Calculated properties

Q: What does r2SCAN+U give for Cu4Mn3FeIn8O20 in Pmm2?
A: The volume per atom is 13 Å³/atom.

Q: What does r2SCAN+rVV10 give for Mn2Sn in P4/nmm?
A: The volume per atom is 18 Å³/atom.
As measured, Mn2Sn (P63/mmc) has a volume of 15.48 Å³/atom (diffraction).